crystal, space group, case, method, remark, result, observed
rhombohedral Al₄Cu, "R-3m, rhombohedral", -, EAM (force field), without LO-TO splitting, top zone-centre optical mode 293 cm⁻¹, -
tetrataenite (FeNi), -, +0.5% equibiaxial strain in (110), HSE06, doubtful: it relaxed to a cell whose proportions differ from the given one's by over 8%, net magnetization 2.06 Bohr magnetons per atom, "unstrained Fe0.5Ni0.5 (alloy, Fm-3m): saturation moment per atom 1.69 μB (experimental value quoted from Swartzendruber et al.)"
Zr5C2N3, P-6m2, -, optB86b-vdW, -, mean density of states in a window of roughly ±0.2 eV centred on EF 0.527 states/eV per atom, -
trigonal SnSiC, "P-3m1, trigonal", -, HSE06, -, bulk modulus B0 108 GPa, -
cubic ordered Zr₀.₅Hf₀.₅Ru, "Fm-3m, cubic", -, SCAN, -, calculated band gap 0.00 eV, -
monoclinic BiSbS₂O₆F₂, "Pm, monoclinic", -, HSE06, -, formation energy per atom -1.43 eV per atom, -
tetragonal CuCdTeF, "P4/nmm, tetragonal", -, WC, -, mean density of states in a window of roughly ±0.2 eV centred on EF 0.277 states/eV per atom, -
rhombohedral Zn₄Co₂Mn, "R-3m, rhombohedral", -, GAM, -, mean atomic volume 13.5 Å³/atom, -
orthorhombic Ca₄OS₃, "Pmn2₁, orthorhombic", -, BEEF-vdW, -, calculated band gap 3.05 eV, -
cubic InSn₃N, "Pm-3m, cubic", -, HSE06, -, wavenumber of the lowest-lying optical phonon at the Brillouin zone centre (negative if imaginary) -234.2 cm⁻¹, -
antiperovskite Mn₄N, "Pm-3m, cubic", at 6 gigapascals, r2SCAN, -, wavenumber of the lowest-lying optical phonon at the Brillouin zone centre (negative if imaginary) 169.1 cm⁻¹, -
monoclinic HgZn₃S₂Se₂, "C2, monoclinic", -, r2SCAN, -, calculated band gap 1.38 eV, -
BaCaCu2P2, P-3m1, -, PET-OMat-S (machine-learned potential), -, bulk modulus B0 65 GPa, -
rhombohedral Zn₂Pb₃Se₅, "R3m, rhombohedral", -, r²SCAN+rVV10, without LO-TO splitting, top zone-centre optical mode 241 cm⁻¹, -
rhombohedral SnPb₃S₄, "R-3m, rhombohedral", +1.2% equibiaxial strain in (0001), TPSS, doubtful: the gap is so narrow that the bands may be crossed or inverted, calculated Eg (direct) 0.211 eV, -
monoclinic TeSe₂, "C2/m, monoclinic", -3% equibiaxial strain in (100), rev-vdW-DF2, -, unit-cell parameter a 10.21 angstrom; b lattice parameter 3.843 angstrom; c 4.972 angstrom; ρ_calc 5.151 g/cc; mean nearest-neighbor separation 2.545 angstrom; shortest Se–neighbor distance in the first coordination shell 2.412 angstrom, -
rhombohedral InKCl₃, "R3, rhombohedral", +1% equibiaxial strain in (0001), PBEsol, -, static dielectric constant ε0 10.3, -
monoclinic Zr₂HfGeO₈, "P2/m, monoclinic", -, PBEsol, -, θD from elastic constants 573.4 K, -
rhombohedral AlN, "R3m, rhombohedral", -, TASK, -, calculated band gap 5.25 eV, "AlN (hexagonal): band gap 6.2 eV (300 K, direct)"
GaIn4As3P2, R3m, at 2 GPa, GFN1-xTB (tight binding), -, mean atomic volume 25.4 Å³/atom, -
rhombohedral Ge₂TiNbO₆, "R3, rhombohedral", -, rVV10, -, calculated band gap 0.00 eV, -
orthorhombic V₆B₃C, "Amm2, orthorhombic", keeping the Mo₆B₃C lattice, r²SCAN+SOC, -, mean density of states in a window of roughly ±0.2 eV centred on EF 0.352 states/eV per atom, -
HfPb2, P4/nmm, -, HSE06, without LO-TO splitting, top zone-centre optical mode 129 cm⁻¹, -
trigonal HfAgKF₆, "P312, trigonal", -, TPSSh, -, mean atomic volume 19.2 Å³/atom, -